With HSE06 hybrid DFT, we obtain for ZnIrBa$_2$O$_6$ [Fm-3m, cubic] (P = 12 GPa) (remark: not the ground state) a length of lattice vector a of 7.893 Å, a crystallographic density D$_x$ of 8.488 g cm⁻³, a ⟨d$_{NN}$⟩ of 2.092 Å, a shortest bond length from Ir to its first coordination sphere of 1.899 Å, a d$_{max}$ from Ir to its first coordination shell of 1.899 Å and a (V − V$_0$)/V$_0$ of -7.038 %.
With AM05+SOC, we obtain for VMgO$_2$ [C2/m, monoclinic] a net magnetization of 0.0 μB per atom.
With DFT (PBEsol), we obtain for ordered LiCd$_{0.5}$Zn$_{0.5}$Sb [R3m, rhombohedral] a C$_{13}$ of 24.15 GPa, a C$_{33}$ of 88.83 GPa, a C$_{44}$ of 22.38 GPa, a Poisson's ratio from the Hill-averaged bulk and shear moduli of 0.261, a longitudinal sound velocity v$_l$ (polycrystalline) of 3.841 km s⁻¹ and a polycrystalline shear wave velocity of 2.183 km s⁻¹.
With vdW-DF3-opt2, we obtain for Cu$_4$RhCa [F-43m, cubic] an atomic volume of 14 Å^3/atom.
Calculations on InY$_3$O [Pm-3m, cubic] with DFT (PBEsol) yield a formation enthalpy of -1.5 eV atom⁻¹.
With r²SCAN+rVV10, we obtain for ordered W$_{0.5}$Mo$_{0.5}$S$_{1.5}$Se$_{0.5}$ [P3m1, trigonal] an atomic volume of 19 Å^3/atom.
Calculations on InSrBa$_2$ [P4/mmm, tetragonal] with r2SCAN meta-GGA yield an atomic volume of 50 Å^3/atom.
With OFR2, we obtain for alpha-Ta$_2$C [P-3m1, trigonal] an atomic volume of 14 Å^3/atom. In experiments on it, the volume is 13.77 Å³/atom (293 K, diffraction).
Calculations on Al3PAs2 [I-4m2] (+1.6% biaxial strain in the (110) plane, other dimensions held) with GFN1-xTB (tight binding) yield a total energy per atom referenced to zero strain of 4.914 meV/atom and a mean in-plane stress (negative in compression) of 2.194 GPa.
Calculations on SnGa$_2$MgN$_4$ [I-42m, tetragonal] with DFT (PBEsol) (remark: without LO-TO splitting) yield a top zone-centre optical mode of 646 cm-1.
Calculations on Bi$_2$FeBa$_3$O$_9$ [P-3m1, trigonal] (+2.25% shear, axes [11-20] and [1-100]) with PBEsol+DMFT yield a highest long-lived on-site d-electron moment in the paramagnetic (PM) phase of 4.450 Bohr magnetons and a max. d-shell μ$_{inst}$ of 4.515 Bohr magnetons.
With DFT (PBEsol), we obtain for CaCl$_2$ [Fm-3m, cubic] (remark: doubtful: two programs disagree under PBEsol) an average linear thermal expansion coefficient at 300 K of 25.85 ppm/°C. As measured, CaCl2 (Pnnm) has a linear thermal expansion coefficient of 22.3 10⁻⁶/K (300 to 463 K).
Calculations on RuMoW$_2$ [Fm-3m, cubic] with r2SCAN meta-GGA (remark: doubtful) yield a lowest optical phonon frequency at Γ (imaginary shown as negative) of -44.23 cm-1.
With r2SCAN meta-GGA, we obtain for TaNi6Cd [P4/mmm] (on the lattice of TaNi6In) an electrical resistivity at 300 K of 19 uOhm cm.
With r2SCAN meta-GGA, we obtain for ordered Ga$_{0.2}$Al$_{0.8}$P$_{0.4}$As$_{0.6}$ [I-4m2, tetragonal] (ε_[110] = -0.75%, uniaxial) a calculated E$_{gap}$ of 1.8 eV.
With DFT (PBEsol), we obtain for chalcopyrite ZnSnN2 [I-42d] (-1% uniaxial strain along [001]) (remark: doubtful: the gap is so narrow that the bands may be crossed or inverted) a calculated E$_{gap}$ of 0.0 eV.